DFT results

Formula; Space group; Case; Functional; Remark; Result; experiment
WMoN2; P3m1; neutral vacant tungsten site (site 1 of 2), 32 atoms/cell; revTPSS; -; density of states within about 0.4 eV of the Fermi energy 0.363 states/eV per atom; -
GeSb2Se2Te2; R-3m; As substituting for Se, 1 in 8; PBEsol; -; density of states within about 0.4 eV of the Fermi energy 0.328 states/eV per atom; -
HfTa2C3; P2/m; Nb substituting for Ta (site 2 of 3), 12.5% Nb; r2SCAN; -; density of states within about 0.4 eV of the Fermi energy 0.276 states/eV per atom; -
Si2CGe; P3m1; neutral copper in an interstitial position, 32 atoms/cell; PBEsol; -; density of states within about 0.4 eV of the Fermi energy 0.172 states/eV per atom; -
InAl3C3; P-6m2; nitrogen on the carbon site (5-fold site), 16.7% N doping; r2SCAN; -; density of states within about 0.4 eV of the Fermi energy 0.193 states/eV per atom; -
NbWSSe3; P3m1; neutral Se vacancy (site 1 of 3), 24-atom cell; PBE+D3(BJ); doubtful; density of states within about 0.4 eV of the Fermi energy 0.458 states/eV per atom; -
LaCo2Ge2; I4/mmm; bismuth on the germanium site, 25% Bi doping; PBEsol; -; "density of states within about 0.4 eV of the Fermi energy 0.827 states/eV per atom; DOS spin polarization near E_F -0.61 %; total spin moment per cell 3.09 μB; largest on-site spin moment 0.738 μB"; -
VFe3N; P4/mmm; -; r2SCAN; doubtful; "density of states within about 0.4 eV of the Fermi energy 0.858 states/eV per atom; DOS spin polarization near E_F -43.89 %; largest on-site spin moment 2.780 μB"; -
B2 CoFe; Pm-3m; -; r2SCAN; -; "density of states within about 0.4 eV of the Fermi energy 0.380 states/eV per atom; DOS spin polarization near E_F -28.44 %; largest on-site spin moment 3.035 μB"; ordered moment 2.9 μB (for Fe, ordered alloy, neutron diffraction and magnetometer)
GeSiCSn; Pm; neutral silicon interstitial, 24 atoms/cell; PBE+D3(BJ); -; density of states within about 0.4 eV of the Fermi energy 0.229 states/eV per atom; -
HfZrN2; P-6m2; neutral nitrogen interstitial, 36 atoms/cell; PBEsol; -; density of states within about 0.4 eV of the Fermi energy 0.238 states/eV per atom; -
Ta4VC5; R-3m; molybdenum on the tantalum site (site 2 of 2), 1 of 16 replaced; PBE; doubtful: the cells may differ in a second way, such as a distortion that only some of them made, so their differences needn't come from the stated change; density of states within about 0.4 eV of the Fermi energy 0.346 states/eV per atom; -
TiTaWN3; P3m1; neutral tungsten antisite on the titanium site, 24 atoms/cell; PBEsol; -; density of states within about 0.4 eV of the Fermi energy 0.203 states/eV per atom; -
LiCuBi2O6; R32; -; PBEsol; -; density of states within about 0.4 eV of the Fermi energy 0.338 states/eV per atom; -
RuIr2Si6; P-3m1; neutral vacant silicon site (next to 1 Ir, 3 Ru and 6 Si), 36 atoms/cell; r2SCAN; -; density of states within about 0.4 eV of the Fermi energy 0.399 states/eV per atom; -
hexagonal barium cobaltite; -; -; PBEsol; -; "density of states within about 0.4 eV of the Fermi energy 0.448 states/eV per atom; DOS spin polarization near E_F -70.95 %; largest on-site spin moment 0.773 μB"; ordered moment 0.53 μB (hexagonal, chains of face-sharing CoO6 octahedra, for Co, neutron powder diffraction)
Li2Ag3Au3; P-6m2; Ga substituting for Li (site 2 of 2), 25% Ga; PBE; doubtful: the k-mesh, or the interpolation on it, may be too coarse; density of states within about 0.4 eV of the Fermi energy 0.303 states/eV per atom; -
Ba4Mg2In2Si3Ge; Fmm2; neutral magnesium interstitial, 24 atoms/cell; PBEsol; -; density of states within about 0.4 eV of the Fermi energy 0.368 states/eV per atom; -
Ti2WMoSi4; Pmm2; germanium on the silicon site (next to 1 Mo, 6 Si, 4 Ti and 1 W), ε_biaxial = +1.5%, strain plane (001) in the ordered-cell basis, Ge doping level 25%; r2SCAN; -; density of states within about 0.4 eV of the Fermi energy 0.418 states/eV per atom; -
ZrN; I4/mmm; Sc substituting for Zr, under +3% of biaxial strain in the (001) plane, 1 in 16; PBE; -; density of states within about 0.4 eV of the Fermi energy 0.344 states/eV per atom; -
Sn3C2Ge; P63mc; -; PBEsol; -; density of states within about 0.4 eV of the Fermi energy 0.225 states/eV per atom; -
CsLaSi4; C2221; potassium on the cesium site, 25% K doping; LDA; -; density of states within about 0.4 eV of the Fermi energy 0.314 states/eV per atom; -
MgSn3Se4; Pm-3m; -; WC; -; "density of states within about 0.4 eV of the Fermi energy 0.074 states/eV per atom; G_VRH 30.15 GPa; aggregate Young's modulus Y (VRH) 76.88 GPa; maximum phonon frequency at Γ (simulation cell) 102.8 cm-1; Voigt-Reuss-Hill Poisson ratio ν_VRH 0.275; isotropic aggregate V_P 4.163 km s⁻¹"; -
Pt3Se4Te2; P3m1; iodine on the tellurium site (site 1 of 2), 1 of 8 replaced; PBE+D3(BJ); -; density of states within about 0.4 eV of the Fermi energy 0.349 states/eV per atom; -
Co4Pd3; C2/m; Cu substituting for Pd (site 2 of 2), 16.7% Cu; rVV10; doubtful: the average over energy may be far from the value at the Fermi level itself, and can even change the other way; "density of states within about 0.4 eV of the Fermi energy 1.011 states/eV per atom; DOS spin polarization near E_F -61.12 %"; -
Ti2NbCo8Al; Pmm2; Cu substituting for Co (site 2 of 4), 1 in 16; r2SCAN; doubtful; "density of states within about 0.4 eV of the Fermi energy 1.015 states/eV per atom; DOS spin polarization near E_F -25.45 %; total spin moment per cell 17.92 μB; largest on-site spin moment 1.616 μB"; -
Ta5NbN6; Pmm2; neutral niobium antisite on the tantalum site (site 1 of 3), 24 atoms/cell; PBEsol; -; density of states within about 0.4 eV of the Fermi energy 0.098 states/eV per atom; -
hexagonal Pd2Ge; P-62m; -; SCAN; -; density of states within about 0.4 eV of the Fermi energy 0.233 states/eV per atom; -
SnGe; P3m1; titanium on the tin site (site 2 of 3), 1 of 12 replaced; PBEsol; -; density of states within about 0.4 eV of the Fermi energy 0.267 states/eV per atom; -
In2Ga2AsSb3; R3m; neutral vacant gallium site (next to 1 As and 3 Sb), 32 atoms/cell; r2SCAN; -; density of states within about 0.4 eV of the Fermi energy 0.250 states/eV per atom; -
RuNi2Si6; P-3m1; -; PBE; -; density of states within about 0.4 eV of the Fermi energy 0.290 states/eV per atom; -
TaSTe; P-6m2; nitrogen on the sulfur site, 12.5% N doping; PBE+D3(BJ); doubtful; density of states within about 0.4 eV of the Fermi energy 0.792 states/eV per atom; -